PBEsol gives tetragonal Hf3Ru2Ni [No. 139] (I4/mmm order with 67% unlike pairs) a longitudinal acoustic velocity (polycrystalline average) of 4.620 km s⁻¹, a polycrystalline transverse sound velocity of 2.296 km s⁻¹ and an elastic Debye temperature θD of 302.8 K.
HSE06 gives tetragonal Co4Au5In [No. 123] (on the lattice of Co4Pt5In) (remark: doubtful: it relaxed to a cell whose proportions differ from the given one's by over 8%) a calculated VBM–CBM gap of 0.00 eV.
PBEsol+SOC predicts that Mg2Sc2Co [I4/mmm] (at 2 GPa) has a DOS within ~0.2 eV of EF of 0.562 states/eV per atom and a largest single-atom μ_orb (magnitude) of 0.032 μB.
MACE-MPA-0+D3(BJ) (machine-learned potential) gives monoclinic CuH3NBr [No. 4] a mean atomic volume of 12.4 Å3/atom.
WC gives orthorhombic Cd3STe2 [No. 44] (-2% biaxial strain in the (001) plane) (remark: doubtful) a hole effective mass (harmonic mean over directions) of 0.152 m_e.
rev-vdW-DF2 gives monoclinic Mo2Pt2Se5Te3 [No. 6] a DOS within ~0.4 eV of EF of 0.620 states/eV per atom.
r2SCAN gives rhombohedral cesium lead trifluoride a mean atomic volume of 22.0 Å3/atom. Measurements on it find a volume of 21.84 Å³/atom (diffraction).
r2SCANh gives Li4OBr2 [I4/mmm] (+1% biaxial strain in the (110) plane) a calculated VBM–CBM gap of 6.11 eV.